| Crystal | Symmetry | System | Method | Remark | Result | expt. |
|---|---|---|---|---|---|---|
| rock-salt lead sulfide | - | - | DFT (PBEsol) | - | modulus of rigidity (Hill average) 33.17 GPa; aggregate Young's modulus Y (VRH) 84.10 GPa; elastic stiffness constant C11 149.0 GPa; elastic stiffness constant C12 15.96 GPa; elastic stiffness constant C44 19.98 GPa | shear modulus = 31.9 GPa (galena, single crystal, 298 K), Young's modulus = 70.2 GPa (300 K, from measured sound speeds, ultrasonic pulse-echo), C11 = 127 GPa (rock salt, 300 K), C12 = 29.8 GPa (galena, single crystal, 298 K), C44 = 25 GPa (galena, single crystal, 298 K) |
| B2 cobalt aluminide | - | - | rev-vdW-DF2 | - | average volume per atom 11 Å³ per atom | - |
| silicon carbide (SiC) | P3m1 | +1.5% biaxial strain in the (0001) plane | PBEsol on HSE06 bands + SOC | - | directionally averaged electron mobility at 300 K 693.9 cm²/(V s); average electron mobility in the strained plane at 300 K 584.2 cm²/(V s); mobility of electrons along the normal to the strained plane at T = 300 K 913.1 cm²/(V s); hole mobility μh at 300 K (averaged over directions) 114.5 cm²/(V s); 300 K average hole mobility in the plane of the applied strain 169.9 cm²/(V s); out-of-plane hole mobility at 300 K (normal to the strain plane) 3.777 cm²/(V s) | unstrained SiC (phase not stated): hole mobility = 40 cm²/(V s) (single crystal, 300 K); unstrained SiC (α, P63mc): electron mobility = 400 cm²/(V s) (hexagonal, polytype uncertain) |
| VPd2 | Immm | - | PET-OMAD-S (machine-learned potential) | - | average volume per atom 14 Å³ per atom | volume = 14.18 Å³/atom (diffraction) |
| TaTiMo2 | Fm-3m | - | PET-MAD-S 1.6 (machine-learned potential) | - | longitudinal wave velocity of the polycrystalline aggregate 4.717 km/s; polycrystalline transverse sound velocity 2.111 km/s; Debye temperature (elastic) 278.8 K | - |
| MoSi2-type Ti2Pd | I4/mmm | +1.5% biaxial strain in the (001) plane | DFT (PBEsol) | - | lattice strain Δd/d0 of the (001) planes -1.780 % | - |
| SrGaSiH | P3m1 | - | PBE+D3(BJ) | - | calculated minimum vertical band gap 1.197 eV | - |
| Ga2AlP3 | I-4m2 | - | HSE06@PBE | - | calculated VBM–CBM gap 2.3 eV | - |
| rock-salt calcium telluride | Fm-3m | +2% biaxial strain in the (001) plane | DFT (r2SCAN) | - | average volume per atom 34 Å³ per atom | unstrained CaTe (Fm-3m): volume = 31.93 Å³/atom (diffraction) |
| PbGe | F-43m | - | PET-OMAD-S (machine-learned potential) | without LO-TO splitting | highest phonon wavenumber at q = 0 (without LO–TO splitting) 180 cm-1 | - |
| Ta3V | Fm-3m | - | DFT (LDA) | - | N(E) within ~0.4 eV of EF 1.359 states/eV per atom; mixing enthalpy (reference states: V and Ta, both in space group Im-3m) 46.30 meV atom⁻¹ | - |
| CaPbS2 | P4/mmm | - | PET-OMAD-S (machine-learned potential) | - | modulus of rigidity (Hill average) 31.26 GPa; aggregate Young's modulus Y (VRH) 79.18 GPa; maximum phonon frequency at Γ (simulation cell) 188.3 cm-1; E_mix (ref. CaS and PbS, both Fm-3m) 16.91 meV atom⁻¹; Poisson's ratio (Hill) 0.267; longitudinal wave velocity of the polycrystalline aggregate 4.292 km/s | - |